First-principles data

Q: What does r2SCAN give for triclinic Cs₄Mo₃O₁₂H₂ (P1)?
A: The calculated least direct gap is 4.48 eV.

Task: estimate the r2SCAN result for cubic InBi₃O₆ (Ia3̄).
Answer: formation energy -1.32 eV per atom

Task: estimate the r2SCAN result for Cs5GdO4 (Cmc21).
Answer: density 4.98 g/cm³, energy above competing phases -2 meV/atom and cohesive energy 3.67 eV/atom

Task: estimate the HSE06 result for orthorhombic LaBS₃ (Pna2₁).
Answer: calculated least direct gap 3.49 eV
In experiments on it, the band gap is 3.18 eV.

Q: What does an optimally tuned hybrid (PBE-based, with a spin-orbit correction) give for cubic ordered Mg₀.₇₅Zn₀.₂₅O (Pm3̄m)?
A: The calculated excess of the least direct gap over the band gap, by the optimally tuned hybrid is 1.04 eV.

Task: estimate the PBE result for LiBaGe2 (Pnma).
Answer: formation energy -0.55 eV per atom

Q: What does PBE give for a cubic Ac₃Ba(110) slab (Pm3̄m)?
A: The surface energy is 0.57 J/m².

Task: estimate the r2SCAN result for In2O3: In2O3 with 1 Ga, 1 Sn and 1 H added, and 2 In and 1 O removed, in charge state +2, structure c10f62.
Answer: energy from the start -1.20 eV

Task: estimate the PBE result for tetragonal BeCu₂ (I4/mcm).
Answer: calculated band gap 0.00 eV

Q: What does r2SCAN+rVV10 give for Cs2NaYCl6 (Fm-3m)?
A: The volume is 30.1 Å³ per atom.
Experiment gives it a volume of 30.97 Å³/atom (diffraction).

Task: estimate the PBEsol result for Si: silicon with 3 N added and 1 Si removed, in charge state +1, structure a344b0.
Answer: energy from the start -1.31 eV

Task: estimate the DD-r2SCANH result for calcium ferrite-type AlNaSiO₄.
Answer: calculated band gap 9.19 eV

Task: estimate the r2SCAN result for Ruddlesden–Popper Ti₂Sr₃O₇ (I4/mmm).
Answer: volume 12.9 Å³ per atom
Measurements on it find a volume of 12.92 Å³/atom (diffraction).

Task: estimate the r2SCAN Berry phase and orbital centroids result for carbon-doped hBN (C replacing B at (0,0), (1,1), (2,1) and N at (0,0), (1,0), (2,0)) subjected to (+2, 0)% strain.
Answer: Stark dipole 1.73 D

Task: estimate the r2SCAN+rVV10 result for orthorhombic SnSiS₃ (Pnma).
Answer: volume 24.3 Å³ per atom

Q: What does PBE give for tetragonal Ag₂SrGe₂ (I4/mmm)?
A: The volume is 22.1 Å³ per atom.
In the lab, Ag2SrGe2 (I4/mmm) shows a volume of 21.49 Å³/atom (diffraction).

Q: What does r2SCAN+rVV10 give for tetragonal thallium oxychloride (P4₂/nmc)?
A: The density is 6.81 g/cm³ and the cohesive energy is 3.03 eV/atom.

Task: estimate the r2SCAN result for monoclinic Cu₂PbSiS₄ (Cc).
Answer: net magnetic moment 0.00 μB per atom

Task: estimate the r2SCAN result for tetragonal Ni₂NdGeSi (I4mm).
Answer: formation energy -0.77 eV per atom

Q: What does rev-vdW-DF2 give for 3R-tantalum diselenide?
A: The formation energy is -0.81 eV per atom.

Q: What does PBE give for the iridium Σ5(310) tilt boundary with boron and zirconium impurities?
A: The boundary energy is -0.679 J/m², the work of separation is 4.74 J/m², the segregation energy of the least bound solute is -1.40 eV and the boundary expansion is 1.22 Å.

Q: What does r2SCAN give for Y4Ti3WSi4 (P-42m)?
A: The density is 5.43 g/cm³, the energy above competing phases is 18 meV/atom and the cohesive energy is 5.46 eV/atom.

Task: estimate the r2SCAN result for hexagonal Al₃Rh (P6₃/mmc).
Answer: volume 15.2 Å³ per atom

Q: What does r2SCAN give for InSe containing 10^15.3 Zn atoms/cm³, grown at 370 °C and anion richness 1 (0 = anion-poor, 1 = anion-rich)?
A: The log10 of the holes per cm³ is 15.29, the acceptor level is 0.0880 eV and the supersaturation is -0.0116 eV.

Task: estimate the HSE06 result for delafossite silver indium oxide (R3̄m).
Answer: calculated least direct gap 2.47 eV
As measured, it has a smallest direct gap of 3.0 eV (3-layer polytype, powder, diffuse reflectance).

Task: estimate the r2SCAN result for KHf2N3 (P-3m1).
Answer: density 8.75 g/cm³, energy above competing phases -135 meV/atom and cohesive energy 6.27 eV/atom

Task: estimate the DD-RSH-CAM with spin-orbit coupling result for tetragonal Ag₂BaCl₄ (I422).
Answer: calculated excess of the least direct gap over the band gap by DD-RSH-CAM 0.15 eV

Q: What does r2SCAN+rVV10 give for an orthorhombic BiLiO₂(100) slab (Ibam)?
A: The semilocal ionisation energy is 5.19 eV and the semilocal electron affinity is 2.57 eV.

Q: What does r2SCAN give for hexagonal GaScO₃ (P6₃/mmc)?
A: The net magnetic moment is 0.00 μB per atom.

Q: What does HSE06 give for beta-gallium(II) sulfide?
A: The calculated band gap is 2.30 eV.
Experiment gives it a band gap of 2.53 eV (beta polytype, hexagonal, 300 K, photomodulated reflectance).

Q: What does r2SCAN give for γ-molybdenum monocarbide (P6̄m2)?
A: The net magnetic moment is 0.00 μB per atom.

Task: estimate the r2SCAN result for GaSb, doped with 10^20.7 cm⁻³ Be, grown at 700 °C with anion share 0.85.
Answer: log10 of the holes per cm³ 20.70 and log10 of the solubility per cm³ 20.61